At the DFT-PBE level, lithium osmium phosphide (LiOs₂P₂) (space group I4/mmm) shows a magnetic moment of 0.00 Bohr magnetons per atom.
According to DFT (LDA), the Ti-Nb-Os-Cu compound Ti₄NbOs₂Cu (space group P4/mmm) has a mean atomic volume of 14.5 Å³/atom.
At the DFT (r2SCAN) level, protactinium osmium rhodium phosphide (Pa₃Os₂RhP₃) (space group P6̄m2) shows a calculated band-gap energy of 0.00 eV.
According to DFT (r2SCAN), Nb3Mn8Al5 (space group I4/mmm) has a mean atomic volume of 14.8 Å³/atom.
At the HSEsol level, barium yttrium silver selenide (BaYAgSe₃) (space group Cmcm) shows a mean atomic volume of 26.1 Å³/atom. In the lab, it shows a volume of 26.36 Å³/atom (diffraction).
At the rev-vdW-DF2 level, monoclinic As₂Te₃ shows a calculated minimum direct energy gap of 0.41 eV. As measured, As2Te3 (C2/m) has a band gap of 0.43 eV.
At the DFT (r2SCAN) level, lithium uranium osmium oxide (LiUOsO₆) (space group R3) shows a calculated band-gap energy of 0.92 eV.
At the DFT (r2SCAN) level, LiCrGeO₄ (space group Imma) shows a calculated density of 4.89 g cm⁻³, an energy relative to the most stable decomposition products of 29 meV per atom and a cohesive energy of 5.08 eV atom⁻¹. In experiments on LiCrGeO4 (spinel, Fd-3m), the density is 4.72 g/cm³ (X-ray density).
According to DFT-PBE, zinc nickel oxide (ZnNi₂O₄) (space group I4₁/amd) has a maximum local magnetic moment of 0.79 μ_B, a magnetic polarization J of 0.33 T, a magnitude of the spin polarization at the Fermi level of 100 % and a FM stabilisation energy against the most favourable competing order of 7 meV per magnetic atom.
At the DFT-PBE level, MnAu (space group P4/mmm) shows a calculated density of 12.73 g cm⁻³, an energy relative to the most stable decomposition products of 29 meV per atom, a cohesive energy of 3.52 eV atom⁻¹ and a density of states at the Fermi energy of 0.48 per eV per atom.
According to hybrid DFT (HSE06), CuMnSI (space group I212121) has a ΔHf of -0.72 eV atom⁻¹.
At the DFT (r2SCAN) level, strontium bismuth telluride (SrBiTe) (space group Pmn2₁) shows a calculated density of 6.25 g cm⁻³, an energy relative to the most stable decomposition products of 63 meV per atom, a cohesive energy of 3.41 eV atom⁻¹ and a density of states at the Fermi energy of 0.00 per eV per atom.
According to DFT (r2SCAN), Np2Ru2Sn (space group P4/mbm) has a calculated density of 12.83 g cm⁻³, an energy relative to the most stable decomposition products of 6 meV per atom, a cohesive energy of 5.30 eV atom⁻¹ and a density of states at the Fermi energy of 0.98 per eV per atom.
According to r2SCAN+U, lead manganese oxide (Pb₄MnO₅) (space group P2₁/m) has a maximum local magnetic moment of 4.04 μ_B, a magnetic polarization J of 0.00 T and a FM stabilisation energy against the most favourable competing order of -20.1 meV per magnetic atom.
According to DFT-PBE, Gd₄O₄Se₃ (space group Amm2) has a magnetic moment of 0.00 Bohr magnetons per atom.
At the r2SCAN+U level, calcium molybdenum fluoride (CaMoF₆) (space group P1̄) (remark: the magnetic order is undecided) shows a maximum local magnetic moment of 1.10 μ_B, a magnetic polarization J of 0.17 T and a FM stabilisation energy against the most favourable competing order of -0.1 meV per magnetic atom.
At the DFT (r2SCAN) level, the Rh-Sn compound Rh₃Sn (space group I4/mmm) (no spin) shows a calculated band-gap energy of 0.00 eV.
According to r2SCAN+rVV10, cesium rubidium fluoride (CsRbF₂) (space group Fm3̄m) has a calculated density of 5.05 g cm⁻³ and a cohesive energy of 3.71 eV atom⁻¹.
According to DFT (r2SCAN), potassium iron titanium selenide (KFeTi₂Se₅) (space group P2₁/m) has a mean atomic volume of 22.8 Å³/atom.
According to hybrid DFT (HSE06), TlIrTeCl2 (space group Pnma) has a calculated band-gap energy of 2.23 eV.
At the DFT (r2SCAN) level, K2Cu3F11 (space group Immm) shows a maximum local magnetic moment of 1.07 μ_B and a magnetic polarization J of 0.00 T.
At the r2SCAN+U+rVV10 level, BeMn₂Si₂O₇ (space group P2₁) shows a ΔHf of -2.71 eV atom⁻¹.
At the DFT-PBE level, LaIr2Si2 (space group I4/mmm) shows a magnetic moment of 0.00 Bohr magnetons per atom.
At the r2SCAN+U level, lithium chromium vanadium oxide (LiCrV₂O₄) (space group P2/c) shows a calculated density of 4.99 g cm⁻³.